First-principles data

MgHf3C (space group Pm-3m), on the lattice of MgTi3C | HISS+SOC | calculated band gap: 0.0 eV
BaZnO2 (space group #63), biaxially strained by +1% in the (010) plane | HSE06 | calculated band gap: 3.8 eV
LaScNi2Al4 (space group #38) | LDA | calculated band gap: 0.0 eV
InGaZnO4 (space group #160) | evGW0@PBEsol | calculated band gap: 3.2 eV [observed: InGaZnO4 (R-3m): band gap = 3.27 eV (powder, optical gap)]
Al2In2GaN5 (space group #166) | HSE06 | calculated band gap: 2.9 eV
V4Rh4Ga2BiSb (space group #82), cell parameters taken from Nb4Rh4Ga2BiSb | HSE06 | calculated band gap: 1.2 eV
Rb2KTeH (space group #123) | HSE06 | calculated band gap: 3.3 eV
SrMgCu2Si2 (space group #164), cell parameters taken from SrMgPt2Si2 | r2SCAN+SOC | calculated band gap: 0.0 eV
AlGa2NAs2 (space group Imm2) | r2SCAN+D3(BJ)-ATM (remark: doubtful: the gap is so narrow that the bands may be crossed or inverted) | calculated band gap: 0.1 eV
MoAl3 (space group #123) | HSE06 | calculated band gap: 0.0 eV [observed: MoAl3 (phase not stated): band gap = 0 eV (metallic, no gap)]
Si6GeC5 (space group #157), [1-100], [0001] shear strain component = +3% | HSE06 | calculated band gap: 2.2 eV
Mg2Rh6C (space group #225) | LDA | calculated band gap: 0.0 eV
CuAlSeS (space group #8) | HSEsol (remark: doubtful) | calculated band gap: 0.4 eV
ScInAl2N4 (space group #12), at 6 gigapascals | HSE03 | calculated band gap: 3.0 eV
MgCdSe2 (space group P-4m2), -3.6% biaxial strain in the (001) plane, other dimensions held | HSEsol | calculated band gap: 2.5 eV
SnSi3 (space group Cmcm), -0.75% biaxial strain in the (100) plane | r2SCAN | calculated band gap: 0.0 eV
TiNbCu3Al (space group #38), cell parameters taken from TiNbRu3Al | BEEF-vdW | calculated band gap: 0.0 eV
Rb2PdSe2 (space group #71) | r2SCANh | calculated band gap: 1.8 eV
Cs6OS2 (space group #164) | DD-PBE0 | calculated band gap: 3.8 eV
Hf4Si2AsPTe4 (space group #121) | HSE06+D3(BJ) | calculated band gap: 0.0 eV
PdTl2F6 (space group Fm-3m), -2.25% uniaxial strain along [110], other dimensions held | HSE03 | calculated band gap: 2.6 eV
Si7C (space group #121), at 7.5 gigapascals | sX-LDA | calculated band gap: 0.6 eV
AlBNP (space group P3m1), -2% uniaxial strain along [1-100] | DD-PBE0 | calculated band gap: 1.9 eV
GeC (space group R-3m), +1.5% biaxial strain in the (10-10) plane | HSE06 | calculated band gap: 1.1 eV
CdAl4Sb4Se (space group #160) | HSE12+SOC | calculated band gap: 1.5 eV
TiSe2 (space group I41/amd) | HSE06 | calculated band gap: 0.0 eV [observed: TiSe2 (1T, normal state (1x1x1), P-3m1): band gap = 0.08 eV (300 K, ARPES)]
CaZrCu2 (space group #123), cell parameters taken from CaZrIr2 | MS0 | calculated band gap: 0.0 eV
Lu6N3S2O (space group #12) | HSE06 | calculated band gap: 0.0 eV
NiSi2 (space group #140) | r2SCAN+rVV10 | calculated band gap: 0.0 eV
Ca2AsPS6 (space group R3), +0.5% biaxial strain in the (0001) plane | HSE06+D3 | calculated band gap: 3.5 eV
Al3BN4 (space group P-43m), at 1.5 GPa | RS-DDH | calculated band gap: 5.2 eV
CsVBr6 (space group C2/m) | r2SCAN | calculated band gap: 0.5 eV